Calculated properties

* zinc-blende ZnS [F-43m]: HSE effective isotropic shear modulus μ 34.8 GPa, polycrystalline elastic modulus E 90.5 GPa, aggregate Poisson's ratio 0.298, C11 103 GPa, C12 60.6 GPa, C13 60.6 GPa [lab value: shear modulus 33 GPa (cubic, 293 K, polycrystal average from single-crystal data), Young's modulus 75 GPa (zincblende), Poisson's ratio 0.32 (polycrystal, 293 K, multispectral grade), C11 108 GPa (cubic, single crystal, 298 K), C12 64.8 GPa (cubic (-43m), single crystal)]
* huntite-type GdFe₃B₄O₁₂: revPBE+D3 (remark: D3 may have made this false) effective isotropic shear modulus μ 48.2 GPa, polycrystalline elastic modulus E 131 GPa, aggregate Poisson's ratio 0.359, C11 286 GPa, C12 165 GPa, C13 93.5 GPa
* Tl [P63/mmc]: HSE06+D3 effective isotropic shear modulus μ 9.04 GPa, polycrystalline elastic modulus E 25.3 GPa, aggregate Poisson's ratio 0.398, C11 46.9 GPa, C12 37.3 GPa, C13 33.8 GPa [lab value: shear modulus 2.71 GPa, Young's modulus 8 GPa (hcp), Poisson's ratio 0.45 (α-Tl, hcp), C11 40.8 GPa (single crystal, 300 K, ultrasonic pulse-echo), C12 35.4 GPa (single crystal, 300 K, ultrasonic pulse-echo), C13 29.9 GPa (α-Tl, hcp)]
* hexagonal MnHoO₃ [No. 185]: RPBE effective isotropic shear modulus μ 66.2 GPa, polycrystalline elastic modulus E 171 GPa, aggregate Poisson's ratio 0.289, C11 187 GPa, C12 80.0 GPa, C13 108 GPa
* perovskite MgKF₃: rev-vdW-DF2 effective isotropic shear modulus μ 47.2 GPa, polycrystalline elastic modulus E 116 GPa, aggregate Poisson's ratio 0.228, C11 135 GPa, C12 39.1 GPa, C13 39.1 GPa [lab value: shear modulus 48.8 GPa, Poisson's ratio 0.234 (perovskite, single crystal, 298 K, Hill average of single-crystal constants, ultrasonic pulse), C11 138 GPa, C12 43.6 GPa]
* rhombohedral Bi2Te3 [R-3m]: BEEF-vdW effective isotropic shear modulus μ 9.56 GPa, polycrystalline elastic modulus E 22.5 GPa, aggregate Poisson's ratio 0.175, C11 50.1 GPa, C12 11.7 GPa, C13 4.6 GPa [lab value: shear modulus 18 GPa (polycrystal, 300 K, resonant ultrasound), Young's modulus 32.4 GPa (single crystal, bulk, nanoindentation), C11 68.5 GPa (280 K, ultrasound), C12 21.8 GPa (280 K, ultrasound), C13 27.04 GPa (single crystal, 300 K)]
* orthorhombic CrOCl [No. 59]: LDA effective isotropic shear modulus μ 31.0 GPa, polycrystalline elastic modulus E 76.6 GPa, aggregate Poisson's ratio 0.236, C11 142 GPa, C12 27.6 GPa, C13 17.5 GPa
* UO2 [Fm-3m]: HSEsol effective isotropic shear modulus μ 98.1 GPa, polycrystalline elastic modulus E 257 GPa, aggregate Poisson's ratio 0.309, C11 411 GPa, C12 130 GPa, C13 130 GPa [lab value: shear modulus 83 GPa (uraninite, 298 K), Young's modulus 180 GPa (fluorite), Poisson's ratio 0.321 (fluorite, ceramic, 300 K, corrected to full density, sound speeds), C11 390 GPa (fluorite, single crystal, 298 K), C12 121 GPa (single crystal, 300 K)]
* A15 Nb3Sn [Pm-3n]: PBE+D3 effective isotropic shear modulus μ 39.1 GPa, polycrystalline elastic modulus E 109 GPa, aggregate Poisson's ratio 0.397, C11 241 GPa, C12 146 GPa, C13 146 GPa [lab value: Young's modulus 130 GPa (A15, polycrystal, 300 K, reacted layer, about 1-2 at.% Cu, slightly Sn-poor, vibrating reed), C11 253.8 GPa (single crystal, 300 K, 24.5 at.% Sn, ultrasonic), C12 112.4 GPa (single crystal, 300 K, 24.5 at.% Sn, ultrasonic)]
* CsCl-type CoTi: B3LYP effective isotropic shear modulus μ 94.3 GPa, polycrystalline elastic modulus E 232 GPa, aggregate Poisson's ratio 0.232, C11 264 GPa, C12 84.4 GPa, C13 84.4 GPa [lab value: shear modulus 54 GPa, Young's modulus 143 GPa, C11 203 GPa (rectangular parallelepiped resonance), C12 129 GPa (rectangular parallelepiped resonance)]
* cubic Mg₂Si: vdW-DF-cx effective isotropic shear modulus μ 46.1 GPa, polycrystalline elastic modulus E 108 GPa, aggregate Poisson's ratio 0.169, C11 117 GPa, C12 22.9 GPa, C13 22.9 GPa [lab value: shear modulus 47.6 GPa (Voigt average from measured stiffnesses), Young's modulus 120 GPa (antifluorite), Poisson's ratio 0.18, C11 121 GPa, C12 22 GPa]
* rock-salt SrSe [Fm-3m]: LAK effective isotropic shear modulus μ 30.6 GPa, polycrystalline elastic modulus E 75.3 GPa, aggregate Poisson's ratio 0.231, C11 106 GPa, C12 17.0 GPa, C13 17.0 GPa
* FeOCl [Pmmn]: LDA effective isotropic shear modulus μ 34.5 GPa, polycrystalline elastic modulus E 87.0 GPa, aggregate Poisson's ratio 0.261, C11 199 GPa, C12 59.0 GPa, C13 26.3 GPa
* C16 NiZr₂: rVV10 effective isotropic shear modulus μ 20.9 GPa, polycrystalline elastic modulus E 59.4 GPa, aggregate Poisson's ratio 0.418, C11 161 GPa, C12 126 GPa, C13 89.9 GPa [lab value: C11 159 GPa (CuAl2 (C16) type), C12 128.2 GPa (single crystal, 293 K), C13 85.7 GPa (single crystal, 293 K); NiZr2 (I4/mcm): Young's modulus 76.82 GPa (polycrystal, film, nanoindentation)]
* MnWO4 [P2/c]: GGA-PBEsol effective isotropic shear modulus μ 60.1 GPa, polycrystalline elastic modulus E 157 GPa, aggregate Poisson's ratio 0.306, C11 193 GPa, C12 89.8 GPa, C13 104 GPa
* fluorite-type SrCl₂: revPBE effective isotropic shear modulus μ 11.5 GPa, polycrystalline elastic modulus E 30.5 GPa, aggregate Poisson's ratio 0.327, C11 60.8 GPa, C12 13.6 GPa, C13 13.6 GPa [lab value: shear modulus 16.1 GPa (fluorite), Poisson's ratio 0.327 (fluorite, 298 K, Hill average of single-crystal constants, Brillouin scattering elastic constants), C11 70.2 GPa (195 K, ultrasonic pulse echo), C12 16 GPa (fluorite, single crystal, 300 K, ultrasonic)]
* half-Heusler HfNiSn [F-43m]: revPBE+D3 effective isotropic shear modulus μ 85.6 GPa, polycrystalline elastic modulus E 213 GPa, aggregate Poisson's ratio 0.243, C11 264 GPa, C12 74.6 GPa, C13 74.6 GPa [lab value: shear modulus 65.9 GPa (half-Heusler, isotropic polycrystal, printed as c44, RUS), Young's modulus 161.1 GPa (half-Heusler, polycrystal, RUS), Poisson's ratio 0.223 (half-Heusler, polycrystal, hot-pressed)]
* ZnAl2O4 spinel [Fd-3m]: PBE0 effective isotropic shear modulus μ 111 GPa, polycrystalline elastic modulus E 283 GPa, aggregate Poisson's ratio 0.278, C11 305 GPa, C12 165 GPa, C13 165 GPa [lab value: shear modulus 95.1 GPa (gahnite, Voigt-Reuss-Hill average, Brillouin scattering), Young's modulus 282 GPa (polycrystal), C11 295 GPa (spinel, single crystal, 298 K, Brillouin scattering), C12 163 GPa (spinel, single crystal, 298 K, Brillouin scattering)]
* CuAs2O4 [P42/mbc]: r²SCAN effective isotropic shear modulus μ 17.2 GPa, polycrystalline elastic modulus E 44.3 GPa, aggregate Poisson's ratio 0.286, C11 34.8 GPa, C12 26.7 GPa, C13 17.2 GPa
* diopside (MgCaSi₂O₆) [No. 15]: LDA effective isotropic shear modulus μ 73.0 GPa, polycrystalline elastic modulus E 182 GPa, aggregate Poisson's ratio 0.249, C11 224 GPa, C12 83.5 GPa, C13 66.4 GPa [lab value: shear modulus 73 GPa (powder, ultrasonic interferometry), Young's modulus 170 GPa (diopside, sintered bioceramic), Poisson's ratio 0.26 (diopside, isotropic mean value for mineral)]
* almandine garnet Al₂Fe₃Si₃O₁₂: HSEsol effective isotropic shear modulus μ 90.0 GPa, polycrystalline elastic modulus E 233 GPa, aggregate Poisson's ratio 0.292, C11 320 GPa, C12 120 GPa, C13 120 GPa [lab value: shear modulus 98 GPa (garnet, 298 K), Young's modulus 241.8 GPa (almandine), Poisson's ratio 0.27 (almandine, 298 K, average over crystal directions), C11 304.8 GPa (almandine garnet, single crystal, 293 K, natural garnet), C12 112.3 GPa (almandine garnet, single crystal, 293 K, natural garnet)]
* monoclinic Cu2GeS3 [Cc]: r2SCAN0 effective isotropic shear modulus μ 36.6 GPa, polycrystalline elastic modulus E 95.2 GPa, aggregate Poisson's ratio 0.299, C11 138 GPa, C12 52.6 GPa, C13 44.6 GPa
* post-perovskite PtCaO₃: revPBE effective isotropic shear modulus μ 64.6 GPa, polycrystalline elastic modulus E 167 GPa, aggregate Poisson's ratio 0.293, C11 309 GPa, C12 73.7 GPa, C13 46.3 GPa
* L12 Ni₃Fe: GGA-PBE effective isotropic shear modulus μ 96.4 GPa, polycrystalline elastic modulus E 248 GPa, aggregate Poisson's ratio 0.288, C11 277 GPa, C12 155 GPa, C13 155 GPa [lab value: C11 250.8 GPa (rectangular parallelepiped resonance), C12 153.8 GPa (rectangular parallelepiped resonance)]